DFT results

Crystal	Symmetry	Case	measured	Method	Remark	Result
LaCoNi	P-6m2	-	-	HSE12s	-	D(E) averaged from about 0.4 eV below to about 0.4 eV above EF 0.503 states/eV per atom
In4SbTe3	I4/mmm	-	-	HSE06	-	D(E) averaged from about 0.4 eV below to about 0.4 eV above EF 0.310 states/eV per atom
Ta2Au	I4/mcm	-	-	v2-sregTM	-	D(E) averaged from about 0.4 eV below to about 0.4 eV above EF 0.808 states/eV per atom
Y2CrCo2Al	C2/m	-	-	TASK	-	D(E) averaged from about 0.4 eV below to about 0.4 eV above EF 0.808 states/eV per atom; spin polarization around the Fermi energy -25.29 %; largest local spin magnetic moment μ_spin 3.485 Bohr magnetons
L12 Ni3Sn	Pm-3m	-	-	vdW-DF3-opt1	-	D(E) averaged from about 0.4 eV below to about 0.4 eV above EF 0.869 states/eV per atom
PtNiSb4	P2/m	neutral missing nickel atom, 24 atoms per supercell	-	r2SCAN	-	D(E) averaged from about 0.4 eV below to about 0.4 eV above EF 0.395 states/eV per atom
rhombohedral Y2Fe17N3	-	neutral missing iron atom (site 2 of 4), 44 atoms per supercell	-	r2SCAN	-	D(E) averaged from about 0.4 eV below to about 0.4 eV above EF 0.514 states/eV per atom; spin polarization around the Fermi energy -26.00 %; net spin magnetisation per cell 85.97 Bohr magnetons; largest local spin magnetic moment μ_spin 3.000 Bohr magnetons
Fe2Pt4Ni3	C2/m	neutral Fe vacancy, 36-atom cell	-	r2SCAN	-	D(E) averaged from about 0.4 eV below to about 0.4 eV above EF 0.775 states/eV per atom; spin polarization around the Fermi energy -59.31 %; net spin magnetisation per cell 38.65 Bohr magnetons; largest local spin magnetic moment μ_spin 3.394 Bohr magnetons
Au3Cu2	I4/mmm	Li substituting for Cu, 1 in 10	-	LDA	-	D(E) averaged from about 0.4 eV below to about 0.4 eV above EF 0.242 states/eV per atom
NiAu5Cu6	Cmmm	neutral Au vacancy (site 3 of 3), 36-atom cell	-	N12	-	D(E) averaged from about 0.4 eV below to about 0.4 eV above EF 0.339 states/eV per atom
PtIn2	Fm-3m	silicon atom occupying a platinum lattice site, dopant: Si, 25%	-	rVV10	-	D(E) averaged from about 0.4 eV below to about 0.4 eV above EF 0.327 states/eV per atom
HfSnTe4	P3m1	iodine atom occupying a tellurium lattice site (site 3 of 4), 1 in every 16 substituted	-	r2SCAN+D3(BJ)	-	D(E) averaged from about 0.4 eV below to about 0.4 eV above EF 0.329 states/eV per atom
Co4Al13	Pnnm	-	-	PBEsol	-	D(E) averaged from about 0.4 eV below to about 0.4 eV above EF 0.316 states/eV per atom; GH 70.04 GPa; Young's modulus (Voigt–Reuss–Hill average) 177.6 GPa; ν_VRH 0.268
NbWSe3Te	P3m1	-	-	rev-vdW-DF2	-	D(E) averaged from about 0.4 eV below to about 0.4 eV above EF 0.499 states/eV per atom
Ru2ZnAl3	P4/mmm	-	-	AM05	-	D(E) averaged from about 0.4 eV below to about 0.4 eV above EF 0.306 states/eV per atom
Pt2S2SeTe	Cm	bismuth atom occupying a platinum lattice site (next to 1 S, 2 Se and 3 Te), 1 in every 12 substituted	-	r2SCAN	-	D(E) averaged from about 0.4 eV below to about 0.4 eV above EF 0.183 states/eV per atom
Rh4ZnGe2	P4/mmm	cadmium atom occupying a zinc lattice site, 1 in every 4 substituted	-	r2SCAN+rVV10	-	D(E) averaged from about 0.4 eV below to about 0.4 eV above EF 0.348 states/eV per atom
InAlTe3	R3m	-	-	LDA	-	D(E) averaged from about 0.4 eV below to about 0.4 eV above EF 0.372 states/eV per atom
Ta4IrCo	P4/mcc	neutral missing cobalt atom, 24 atoms per supercell	-	r2SCAN+rVV10	-	D(E) averaged from about 0.4 eV below to about 0.4 eV above EF 0.872 states/eV per atom
2H-TaSe2	P63/mmc	Gd substituting for Ta, 1 in 8	-	SCAN+rVV10	-	D(E) averaged from about 0.4 eV below to about 0.4 eV above EF 0.467 states/eV per atom; spin polarization around the Fermi energy 4.55 %; net spin magnetisation per cell 7.014 Bohr magnetons; largest local spin magnetic moment μ_spin 6.883 Bohr magnetons
Nb2TiC3	C2/m	-	-	HSE06	-	D(E) averaged from about 0.4 eV below to about 0.4 eV above EF 0.264 states/eV per atom
ScCo2Sn	Fm-3m	-	ordered moment = 0.55 μB (for Co, magnetization at 5 K)	SOGGA11	-	D(E) averaged from about 0.4 eV below to about 0.4 eV above EF 0.589 states/eV per atom; spin polarization around the Fermi energy 29.31 %; largest local spin magnetic moment μ_spin 0.587 Bohr magnetons
Ca2MgPd3Sb4	P-4m2	neutral antimony interstitial, 30 atoms per supercell	-	GAM	-	D(E) averaged from about 0.4 eV below to about 0.4 eV above EF 0.372 states/eV per atom
Y5BSe4	I4/m	neutral missing yttrium atom (next to 2 B and 4 Se), 40 atoms per supercell	-	r2SCAN+SOC	-	D(E) averaged from about 0.4 eV below to about 0.4 eV above EF 0.282 states/eV per atom
Ca2Co3O8	C2/m	-	-	mTASK	-	D(E) averaged from about 0.4 eV below to about 0.4 eV above EF 0.241 states/eV per atom; spin polarization around the Fermi energy -98.66 %; largest local spin magnetic moment μ_spin 0.863 Bohr magnetons
fluorite-type PtSn2	-	tungsten atom occupying a tin lattice site, 1 in every 16 substituted	-	PBEsol	-	D(E) averaged from about 0.4 eV below to about 0.4 eV above EF 0.435 states/eV per atom
Ti2Pt12ZnGa	I4/mmm	-	-	AM05	-	D(E) averaged from about 0.4 eV below to about 0.4 eV above EF 0.548 states/eV per atom
TiTaIr2	P4/mmm	molybdenum atom occupying a tantalum lattice site, 1 in every 8 substituted	-	HISS	doubtful: the cell isn't fully relaxed	D(E) averaged from about 0.4 eV below to about 0.4 eV above EF 0.207 states/eV per atom
Ti3B4	C2/m	-	-	r2SCAN	-	D(E) averaged from about 0.4 eV below to about 0.4 eV above EF 0.365 states/eV per atom
Pd2AuAgSn4	P2/m	neutral missing tin atom (next to 2 Ag, 1 Au and 3 Pd), 32 atoms per supercell	-	HSE06	-	D(E) averaged from about 0.4 eV below to about 0.4 eV above EF 0.337 states/eV per atom
Sr3NiAl3Ge2	P31m	-	-	mBEEF	-	D(E) averaged from about 0.4 eV below to about 0.4 eV above EF 0.415 states/eV per atom
Ta2MoVS8	Pmm2	-	-	BEEF-vdW	-	D(E) averaged from about 0.4 eV below to about 0.4 eV above EF 0.421 states/eV per atom; spin polarization around the Fermi energy -12.82 %; largest local spin magnetic moment μ_spin 1.162 Bohr magnetons